compound; space group; case; method; remark; result; experimental value
Sc5Se8; C2/m; neutral Se-on-Sc antisite (Se_Sc) (site 2 of 3), supercell of 26 atoms; r2SCAN meta-GGA; -; "average outward breathing displacement of the defect's nearest neighbours -0.010 Å; maximum host-atom displacement 0.133 Å"; -
Sc4PdAu2Ga; R-3m; neutral Sc-on-Pd antisite, 32-atom cell, from the pure elements; HSE06 hybrid DFT; doubtful: it includes the strain energy of another functional's geometry; defect formation enthalpy ΔH_f 2.81 eV; -
RhIr8; -; film, in (100) orientation,, t_film ≈ 8 Å, surface ∥ parent {110}_cubic, outermost Ir → Ni; vdW-DF-cx; -; net magnetic moment μ 0.17 μB/atom; -
BiAlNi2Ti2(110) surface; I-42d; film thickness 6.2 Å; DFT (PBEsol); -; γ_surf 1.89 J m⁻²; -
SrCuGa6; P4/mmm; neutral Ga vacancy (next to 5 Ga), 32-atom cell, from the pure elements; HSE06 hybrid DFT; doubtful: it includes the strain energy of another functional's geometry; defect formation enthalpy ΔH_f 1.03 eV; -
RbCrSe2; P-3m1; (11-20) surface, 5.7 Å film; mBEEF; -; maximum spin magnetic moment on a single atom 3.431 μB; -
AuNa3O2(100) surface; P42/mnm; film thickness 14.5 Å; MACE-MPA-0 (machine-learned potential); -; γ_surf 0.52 J m⁻²; -
ordered In0.2Al0.8P0.8Sb0.2; R3m; neutral vacancy on the Sb sublattice (V_Sb), pure-element reservoirs, 40-atom supercell; r2SCAN+D3(BJ)-ATM; -; defect formation enthalpy ΔH_f 2.70 eV; -
Cu5CoY6; C2/m; -; BEEF-vdW; -; density of states within about 0.4 eV of the Fermi energy 0.754 states/eV per atom; -
SnRuLa3; -; film, in (010) orientation,, about 7 Å thick, orientation given in the ordered crystal's axes, with lutetium in place of the outermost lanthanum; HSE06 hybrid DFT; -; computed band gap 0.00 eV; -
Al2O3; Pbcn; Te substituting for Al, 1 in 16; r2SCAN meta-GGA; -; substitution energy E_sub 10.80 eV; -
V4MnAl; P4/mmm; (110) surface, 4.2 Å film; HSE06 hybrid DFT; -; computed band gap 0.00 eV; -
AlNiPtMg(110) surface; F-43m; film thickness 17.0 Å; HSE06 hybrid DFT; -; density of states within about 0.2 eV of the Fermi energy 0.390 states/eV per atom; -
strontium telluride (SrTe); P63/mmc; (10-10) surface plane, film thickness 8.0 Å; DFT (PBEsol); -; computed minimum direct band gap 1.907 eV; bulk SrTe (Fm-3m): smallest direct gap = 3.6 eV (optical spectroscopy)
ordered NaCl0.8Br0.2(110) surface; C2/m; film thickness 7.6 Å; DFT-LDA; -; ionization energy 6.59 eV; -
ordered CdSe0.25Te0.5S0.25; Pm; -; TASK; -; electron effective mass 0.16 m0; -
SnPb4S4Se; Cm; neutral F in an interstitial position (F_i), pure-element reservoirs, 30-atom supercell; HSE06 hybrid DFT; doubtful: it includes the strain energy of another functional's geometry; defect formation enthalpy ΔH_f -1.88 eV; -
zirconium monogermanide (ZrGe); Cmcm; -; HSE06 hybrid DFT; -; computed band gap 0.00 eV; ZrGe (Pnma): band gap = 0 eV (metallic, no gap)
CuAg5(11-20) surface; P-3m1; film thickness 8.5 Å; optPBE-vdW; doubtful; density of states within about 0.2 eV of the Fermi energy 0.212 states/eV per atom; -
Y4Ge2N; I4/mmm; -; SevenNet-0 (machine-learned potential); -; K_0 88 GPa; -
Cu4O3; I41/amd; As substitutional on O (As_O) (site 1 of 2), site fraction 1/12; HSE06 hybrid DFT; -; "density of states within about 0.4 eV of the Fermi energy 0.088 states/eV per atom; spin polarization P close to the Fermi level -75.61 %; net spin magnetic moment per cell 3 μB; maximum spin magnetic moment on a single atom 0.706 μB"; -
Cu4Ag2Ni; I4mm; -; DFT (PBEsol); -; "second-order elastic constant C33 160.7 GPa; second-order elastic constant C44 84.37 GPa; Poisson's ratio (Hill) 0.381; longitudinal wave speed c_L in a polycrystal 4.582 km s⁻¹; v_t (polycrystal) 2.006 km s⁻¹; Debye temperature Θ_D from the average sound velocity 289.0 K"; -
ordered Hg0.5Zn0.5S; Pm; neutral Zn-on-Hg antisite (Zn_Hg) (site 3 of 3), pure-element reservoirs, 24-atom supercell; HSE06 hybrid DFT; doubtful: it includes the strain energy of another functional's geometry; defect formation enthalpy ΔH_f -1.56 eV; -
AlAgBaH6; F-43m; Ga substitutional on Al (Ga_Al), site fraction 1/4; TPSS; doubtful: it includes the strain energy of another functional's geometry; substitution energy E_sub 1.09 eV; -
VZnInF6(11-20) surface; P312; film thickness 8.0 Å; HSE06 hybrid DFT; -; ionization energy 6.93 eV; -
SnNi4U; F-43m; Pb substitutional on Sn (Pb_Sn), site fraction 1/4; r2SCAN meta-GGA; -; "density of states within about 0.4 eV of the Fermi energy 0.962 states/eV per atom; spin polarization P close to the Fermi level 61.97 %; net spin magnetic moment per cell 1.223 μB; maximum spin magnetic moment on a single atom 1.774 μB"; -
RhSrGe3(100) surface; I4mm; film thickness 8.8 Å; DFT-LDA; -; work function 4.00 eV; -
AgAuHg2S2; P-1; -; r2SCAN meta-GGA; -; computed band gap 0.99 eV; -
SnGe2C; P-6m2; -; SG4; -; computed gap between the highest occupied and lowest unoccupied levels 0.000 eV; -
SnCuZr; P31m; -; HISS; -; density of states within about 0.4 eV of the Fermi energy 0.320 states/eV per atom; -
Pt6Ge3Si; Amm2; (010) surface, 3.5 Å film; r2SCAN meta-GGA; -; EA 4.84 eV; -
Ti4FeRh; P4/mmm; (101) surface, 5.7 Å film; HSE06 hybrid DFT; doubtful: it includes the strain energy of another functional's geometry; γ_surf 2.61 J m⁻²; -